Simulation summary

Calculations on trigonal HfV$_6$Te$_8$ (P-3m1, no. 164) with r²SCAN+rVV10 yield a largest local moment of 2.49 Bohr magnetons, a J$_s$ of 0.00 T and an energy by which FM order is favored over the best competing order of -159 meV per magnetic atom.

With r2SCAN meta-GGA, we obtain for orthorhombic Ni$_2$CrS$_4$ (Imma, no. 74) a largest local moment of 2.56 Bohr magnetons, a J$_s$ of 0.22 T and an unsigned degree of spin polarisation at E$_F$ of 69 %.

Calculations on triclinic Cu$_2$MnTiO$_6$ (P-1, no. 2) with r²SCAN+U yield a largest local moment of 2.63 Bohr magnetons, a J$_s$ of 0.00 T and an energy by which FM order is favored over the best competing order of -34 meV per magnetic atom.

Calculations on Sc6Ni8Pt8Si7 (Fm-3m) with r2SCAN meta-GGA (remark: the magnetic order is undecided) yield a largest local moment of 0.05 Bohr magnetons, a J$_s$ of 0.03 T and an unsigned degree of spin polarisation at E$_F$ of 1 %.

With r²SCAN+U, we obtain for CsFeO2 (C2/c) a largest local moment of 3.63 Bohr magnetons, a J$_s$ of 0.00 T and an energy by which FM order is favored over the best competing order of -176 meV per magnetic atom. Measurements on CsFeO2 (Pbca) find an ordered moment of 3.9 μB (for Fe, neutron powder diffraction).

With r²SCANh, we obtain for cubic Zn$_3$Mn$_5$O$_8$ (I-43m, no. 217) a largest local moment of 4.00 Bohr magnetons, a J$_s$ of 0.00 T and an energy by which FM order is favored over the best competing order of -149 meV per magnetic atom.

Calculations on hexagonal Re$_6$MnB$_3$ (P6$_3$mc, no. 186) with GGA-PBEsol yield a largest local moment of 0.87 Bohr magnetons, a J$_s$ of 0.00 T, an unsigned degree of spin polarisation at E$_F$ of 0.00 % and an energy by which FM order is favored over the best competing order of -6 meV per magnetic atom.

Calculations on monoclinic RbNaCoMnSe$_3$ (P2$_1$/c, no. 14) with r2SCAN meta-GGA (remark: the magnetic order is undecided) yield a largest local moment of 4.09 Bohr magnetons, a J$_s$ of 0.13 T and an energy by which FM order is favored over the best competing order of -180 meV per magnetic atom.

With r²SCAN+U, we obtain for trigonal La$_7$Ti$_4$OsO$_{21}$ (P-3c1, no. 165) a largest local moment of 1.34 Bohr magnetons, a J$_s$ of 0.00 T and an energy by which FM order is favored over the best competing order of -24 meV per magnetic atom.

Calculations on monoclinic MgMn$_2$Rh$_2$P$_4$ (P2$_1$/m, no. 11) with r²SCAN+rVV10 yield a largest local moment of 2.74 Bohr magnetons, a J$_s$ of 0.00 T, an unsigned degree of spin polarisation at E$_F$ of 0.00 % and an energy by which FM order is favored over the best competing order of -50.5 meV per magnetic atom.

With r2SCAN meta-GGA, we obtain for monoclinic Fe$_3$Cu$_5$ (C2/m, no. 12) (remark: the magnetic order is undecided) a largest local moment of 2.86 Bohr magnetons, a J$_s$ of 0.00 T, an unsigned degree of spin polarisation at E$_F$ of 0.00 % and an energy by which FM order is favored over the best competing order of 0.0 meV per magnetic atom.

Calculations on orthorhombic HoTi$_3$Sn (Pmma, no. 51) with r2SCAN meta-GGA (remark: 4f moments left out) yield a largest local moment of 0.42 Bohr magnetons, a J$_s$ of 0.07 T, an unsigned degree of spin polarisation at E$_F$ of 35 % and an energy by which FM order is favored over the best competing order of 10 meV per magnetic atom.